Q: What does r2SCAN+rVV10 give for orthorhombic MoTa₂N₅ [#63] (remark: the magnetic order is undecided)?
A: The largest atomic magnetic moment is 0.39 μ_B, the saturation magnetization is 0.00 T, the absolute DOS spin polarization at EF is 0.00 % and the energy change from FM to the most stable non-FM ordering is -3 meV per magnetic atom.

Task: estimate the r²SCAN result for Rh2NbSn [I4/mmm] (remark: the magnetic order is undecided).
Answer: largest atomic magnetic moment 0.20 μ_B, saturation magnetization 0.10 T, absolute DOS spin polarization at EF 21 % and energy change from FM to the most stable non-FM ordering 1 meV per magnetic atom

Q: What does r²SCAN give for orthorhombic FeMnYO₄ [#62]?
A: The largest atomic magnetic moment is 4.05 μ_B, the saturation magnetization is 0.00 T and the energy change from FM to the most stable non-FM ordering is -168 meV per magnetic atom.

Q: What does r2SCAN+U give for cubic Mn₇O₈ [#225] (remark: the magnetic order is undecided)?
A: The largest atomic magnetic moment is 4.25 μ_B, the saturation magnetization is 0.21 T and the energy change from FM to the most stable non-FM ordering is -53 meV per magnetic atom.

Task: estimate the r²SCAN result for Ba2FeTiO6 [I4/mmm].
Answer: largest atomic magnetic moment 3.00 μ_B, saturation magnetization 0.00 T and energy change from FM to the most stable non-FM ordering -15 meV per magnetic atom

Task: estimate the r2SCAN+rVV10 result for CrSCl [Pmmn] (remark: the magnetic order is undecided).
Answer: largest atomic magnetic moment 2.76 μ_B, saturation magnetization 0.58 T and energy change from FM to the most stable non-FM ordering 0.0 meV per magnetic atom

Task: estimate the r2SCAN+U result for tetragonal Ru₈Ag₈O₂₇ [#115] (remark: the magnetic order is undecided).
Answer: largest atomic magnetic moment 1.54 μ_B, saturation magnetization 0.40 T, absolute DOS spin polarization at EF 39 % and energy change from FM to the most stable non-FM ordering 1 meV per magnetic atom

Task: estimate the r2SCAN+U+rVV10 result for trigonal SnCu₃K₂O₆ [#164].
Answer: largest atomic magnetic moment 0.62 μ_B, saturation magnetization 0.00 T and energy change from FM to the most stable non-FM ordering -3 meV per magnetic atom

Q: What does r2SCAN+U give for tetragonal V₂Y₂Si₃O₁₂ [#142]?
A: The largest atomic magnetic moment is 1.55 μ_B, the saturation magnetization is 0.00 T and the energy change from FM to the most stable non-FM ordering is -1 meV per magnetic atom.

Q: What does r2SCAN+rVV10 give for triclinic Sn₆InCd₆Ag₁₄GdTe₁₄Se₁₄ [#1] (remark: the magnetic order is undecided)?
A: The largest atomic magnetic moment is 6.97 μ_B, the saturation magnetization is 0.05 T and the energy change from FM to the most stable non-FM ordering is 0.0 meV per magnetic atom.

Q: What does r2SCAN+rVV10 give for hexagonal W₁₇GdS₃₆ [#187]?
A: The largest atomic magnetic moment is 6.95 μ_B, the saturation magnetization is 0.00 T, the absolute DOS spin polarization at EF is 0.00 % and the energy change from FM to the most stable non-FM ordering is -5 meV per magnetic atom.

Task: estimate the PBEsol result for tetragonal OsLa₂O₅ [#87].
Answer: largest atomic magnetic moment 0.29 μ_B, saturation magnetization 0.00 T and energy change from FM to the most stable non-FM ordering -7 meV per magnetic atom

Q: What does r²SCAN give for orthorhombic calcium iridate [#55] (remark: the magnetic order is undecided)?
A: The largest atomic magnetic moment is 0.16 μ_B, the saturation magnetization is 0.01 T, the absolute DOS spin polarization at EF is 1 % and the energy change from FM to the most stable non-FM ordering is 0.0 meV per magnetic atom.
As measured, CaIrO3 (Cmcm) has a saturation moment per atom of 0.008 μB (polycrystal, 5 K, SQUID magnetometry).

Task: estimate the r²SCAN result for rhombohedral Mn₄GeSi₃ [#146].
Answer: largest atomic magnetic moment 2.28 μ_B, saturation magnetization 0.98 T, absolute DOS spin polarization at EF 51 % and energy change from FM to the most stable non-FM ordering 50 meV per magnetic atom

Q: What does r2SCAN+U give for MnAs2O6 [P63/mcm]?
A: The largest atomic magnetic moment is 4.37 μ_B, the saturation magnetization is 0.00 T and the energy change from FM to the most stable non-FM ordering is -3 meV per magnetic atom.

Q: What does r²SCAN give for Mg9Zn8Mn8O25 [I4/mmm]?
A: The largest atomic magnetic moment is 4.15 μ_B, the saturation magnetization is 0.00 T and the energy change from FM to the most stable non-FM ordering is -72 meV per magnetic atom.

Q: What does r²SCAN give for CsRb3 [P63/mmc] (remark: the magnetic order is undecided)?
A: The largest atomic magnetic moment is 0.09 μ_B, the saturation magnetization is 0.01 T and the absolute DOS spin polarization at EF is 22 %.

Q: What does r²SCAN give for tetragonal Hg₂Cu₂MnTi₂ [#139]?
A: The largest atomic magnetic moment is 0.36 μ_B, the saturation magnetization is 0.00 T and the absolute DOS spin polarization at EF is 0.00 %.

Task: estimate the PBEsol result for orthorhombic FeLuC₂ [#38].
Answer: largest atomic magnetic moment 0.80 μ_B, saturation magnetization 0.24 T, absolute DOS spin polarization at EF 25 % and energy change from FM to the most stable non-FM ordering 16 meV per magnetic atom

Q: What does LDA give for Co2Zn2B [C2/m] (remark: the magnetic order is undecided)?
A: The largest atomic magnetic moment is 0.52 μ_B, the saturation magnetization is 0.19 T, the absolute DOS spin polarization at EF is 24 % and the energy change from FM to the most stable non-FM ordering is 0.0 meV per magnetic atom.

Task: estimate the r²SCAN result for orthorhombic VNb₅Ge₅ [#23] (remark: the magnetic order is undecided).
Answer: largest atomic magnetic moment 0.22 μ_B, saturation magnetization 0.00 T, absolute DOS spin polarization at EF 0.00 % and energy change from FM to the most stable non-FM ordering 0.0 meV per magnetic atom

Task: estimate the r²SCAN result for cubic GaZr₃ [#223] (remark: the magnetic order is undecided).
Answer: largest atomic magnetic moment 0.04 μ_B, saturation magnetization 0.04 T and absolute DOS spin polarization at EF 34 %

Q: What does r2SCAN+rVV10 give for trigonal nickel(II) pyrovanadate [#147] (remark: the magnetic order is undecided)?
A: The largest atomic magnetic moment is 1.57 μ_B, the saturation magnetization is 0.00 T and the energy change from FM to the most stable non-FM ordering is -8 meV per magnetic atom.

Q: What does r²SCAN give for orthorhombic Nb₅GaO₁₂ [#65] (remark: the magnetic order is undecided)?
A: The largest atomic magnetic moment is 0.35 μ_B, the saturation magnetization is 0.00 T, the absolute DOS spin polarization at EF is 0.00 % and the energy change from FM to the most stable non-FM ordering is -1 meV per magnetic atom.